Computed values

| crystal | space group | case | theory | volume [Å³/atom] | experiment |
|---|---|---|---|---|---|
| MgAl2GeN4 | I-42m, no. 121 | - | DFT-LDA | 10.8 | - |
| WS3 | Pmma, no. 51 | - | PET-OMAD-S (machine-learned potential) | 28.5 | - |
| Mo3S3Se2Te | P3m1, no. 156 | -0.8% uniaxial strain along [1-100] | rVV10 | 20.5 | - |
| CdZn2Te3 | P3m1, no. 156 | at 1.5 GPa | r2SCANh | 29.7 | - |
| SrCu2Te2 | I4/mmm, no. 139 | -1.2% uniaxial strain along [100] | r²SCAN | 24.3 | - |
| Li2ZnSiSe2S2 | C2 | - | MACE-MPA-0 (machine-learned potential) | 21.4 | - |
| TiNi4Al5 | P4/mmm, no. 123 | - | OFR2 | 12.5 | - |
| SnZrCl6 | R-3, no. 148 | - | PET-OMAD-S (machine-learned potential) | 27.3 | - |
| ZrSi2C3 | Imm2, no. 44 | -3% uniaxial strain along [010] | GGA-PBEsol | 11.9 | - |
| Hf4InSnN2 | P-6m2, no. 187 | - | r2SCAN+SOC | 16.6 | - |
| In2S3 | Cm, no. 8 | - | optPBE-vdW | 24.1 | In2S3 (R-3c): volume 21.83 Å³/atom (diffraction) |
| HfIr3 | Pm-3m | - | SOGGA | 14.9 | volume 15.23 Å³/atom (diffraction) |
| CuAlCl4 | I-4 | - | r²SCAN | 24.9 | CuAlCl4 (Pna21): volume 25.06 Å³/atom (293 K, diffraction) |
| Cs2NaWF6 | Fm-3m, no. 225 | - | GGA-PBEsol | 16.9 | - |
| LiRuF6 | P312, no. 149 | +1.2% biaxial strain in the (0001) plane | r²SCAN | 12.0 | - |
| Zr2VAl3 | R-3m, no. 166 | -2.4% uniaxial strain along [0001] | r²SCAN | 17.5 | - |
| Zr3Pt2LiZn3 | P-62m, no. 189 | - | r²SCAN | 17.2 | - |
| SrPdAu4 | Amm2 | - | BEEF-vdW | 22.0 | - |
| In4AlN2P3 | R3m, no. 160 | - | GGA-PBEsol | 20.1 | - |
| SrZnSbH | P3m1, no. 156 | - | r²SCAN | 21.5 | - |
| BeZn4Te5 | R3m | - | PET-OMAD-S (machine-learned potential) | 26.8 | - |
| TiCuZn | P63/mmc | - | GGA-PBEsol | 13.7 | - |
| MgY3C | Pm-3m, no. 221 | - | GGA-PBEsol | 24.0 | - |
| Ga2AlAsSb2 | I-4m2 | -1% uniaxial strain along [110] | HSE | 21.5 | - |